At the MACE-MPA-0 (machine-learned potential) level, NaInO (P4/mmm) shows a G_VRH of 37.92 GPa, a Hill Young's modulus EH of 94.36 GPa and a highest Γ-point phonon frequency of the simulation cell of 376.0 cm^-1.
In the lab, unstrained BAs (cubic, F-43m) shows a Young's modulus of 388 GPa (single crystal). In the lab, unstrained BAs (zinc blende, F-43m) shows a shear modulus of 128 GPa (single crystal, from measured elastic constants). At the MACE-MPA-0+D3(BJ) (machine-learned potential) level, BAs (P63mc) (on the lattice of BP) shows a G_VRH of 89.70 GPa, a Hill Young's modulus EH of 248.0 GPa, an elastic constant C11 of 474.7 GPa, an elastic constant C12 of 314.8 GPa, an elastic constant C13 of 240.7 GPa and an elastic constant C33 of 623.8 GPa.
As measured, Ge (Fd-3m) has a shear modulus of 56.4 GPa (treated as isotropic solid) and a Young's modulus of 129 GPa. According to PW91, ST12 germanium has a G_VRH of 41.27 GPa, a Hill Young's modulus EH of 97.82 GPa, an elastic constant C11 of 134.9 GPa, an elastic constant C12 of 19.74 GPa and an elastic constant C13 of 24.72 GPa.
According to PET-OMat-S (machine-learned potential), RuCuAl4 (I422) has a G_VRH of 30.26 GPa, a Hill Young's modulus EH of 80.08 GPa, an elastic constant C11 of 113.0 GPa, an elastic constant C12 of 105.3 GPa, an elastic constant C13 of 24.65 GPa and an elastic constant C33 of 149.2 GPa.
According to optB88-vdW, TiSSe (P3m1) (on the lattice of HfSSe) has a G_VRH of 12.13 GPa, a Hill Young's modulus EH of 29.38 GPa, an elastic constant C11 of 74.14 GPa, an elastic constant C12 of 23.62 GPa and an elastic constant C13 of 0.66 GPa.
According to SevenNet-l3i5+D3(BJ) (machine-learned potential), Sr3In3Si2TaO14 (P321) (remark: doubtful: the cell is unstable against strain in DFT) has a G_VRH of 10.23 GPa, a Hill Young's modulus EH of 29.61 GPa, an elastic constant C11 of 121.5 GPa, an elastic constant C12 of 81.88 GPa, an elastic constant C13 of 66.67 GPa and an elastic constant C33 of 178.2 GPa.
According to GFN1-xTB (tight binding), SnGe2 (P3m1) has a G_VRH of 24.65 GPa, a Hill Young's modulus EH of 65.62 GPa, an elastic constant C11 of 97.78 GPa, an elastic constant C12 of 48.73 GPa, an elastic constant C13 of 44.65 GPa and an elastic constant C33 of 112.3 GPa.
At the PBE+SOC level, RbSnI3 (Pm-3m) shows a G_VRH of 6.65 GPa, a Hill Young's modulus EH of 17.35 GPa, an elastic constant C11 of 35.26 GPa, an elastic constant C12 of 4.48 GPa, an elastic constant C44 of 3.49 GPa and a polycrystalline Poisson's ratio ν (Hill average) of 0.304.
According to PET-OMat-S (machine-learned potential), Cr2AlGaO6 (R3) (remark: not the ground state) has a G_VRH of 109.6 GPa, a Hill Young's modulus EH of 279.2 GPa, an elastic constant C11 of 368.3 GPa, an elastic constant C12 of 142.0 GPa, an elastic constant C13 of 127.1 GPa and an elastic constant C33 of 324.9 GPa.
According to MACE-MPA-0 (machine-learned potential), BaGeO2S (P4/mmm) has a G_VRH of 54.10 GPa, a Hill Young's modulus EH of 136.8 GPa, an elastic constant C11 of 150.8 GPa, an elastic constant C12 of 107.8 GPa, an elastic constant C13 of 45.38 GPa and an elastic constant C33 of 175.3 GPa.
According to rigid-ion Morse (force field), TiZrSr2O6 (Amm2) (Amm2 symmetry before relaxation) (remark: doubtful) has a G_VRH of 101.5 GPa, a Hill Young's modulus EH of 255.0 GPa, a polycrystalline Poisson's ratio ν (Hill average) of 0.257, a longitudinal sound speed in the polycrystalline material of 7.784 km/s, a transverse sound velocity vt of the polycrystalline aggregate of 4.452 km/s and an elastic-constant Debye temperature TD of 621.4 K.
According to SevenNet-0 (machine-learned potential), VGaCs4P4 (I222) has a G_VRH of 8.88 GPa and a Hill Young's modulus EH of 23.11 GPa.
As measured, CdS (P63mc) has a Young's modulus of 45 GPa. As measured, CdS (hexagonal, P63mc) has a shear modulus of 15 GPa (293 K, polycrystal average from single-crystal data) and a Poisson's ratio of 0.38 (polycrystal, 293 K). At the DFT-PBEsol level, B1 cadmium monosulfide shows a G_VRH of 38.00 GPa, a Hill Young's modulus EH of 99.14 GPa, an elastic constant C11 of 144.9 GPa, an elastic constant C12 of 54.23 GPa, an elastic constant C44 of 33.76 GPa and a polycrystalline Poisson's ratio ν (Hill average) of 0.304.
According to r2SCAN+SOC, Si3As4 (P-43m) (on the lattice of Ge3As4) has a G_VRH of 38.69 GPa, a Hill Young's modulus EH of 91.17 GPa, an elastic constant C11 of 86.69 GPa, an elastic constant C12 of 27.44 GPa and an elastic constant C44 of 46.27 GPa.
According to MACE-MPA-0 (machine-learned potential), HgB2ZrO6 (R-3) has a G_VRH of 27.19 GPa, a Hill Young's modulus EH of 75.42 GPa, an elastic constant C11 of 214.4 GPa, an elastic constant C12 of 104.2 GPa, an elastic constant C13 of 75.46 GPa and an elastic constant C33 of 120.5 GPa.
At the MACE-MPA-0 (machine-learned potential) level, Al4Rh (I4/m) shows a G_VRH of 33.74 GPa, a Hill Young's modulus EH of 93.08 GPa, an elastic constant C11 of 183.2 GPa, an elastic constant C12 of 102.2 GPa, an elastic constant C13 of 103.2 GPa and an elastic constant C33 of 175.1 GPa.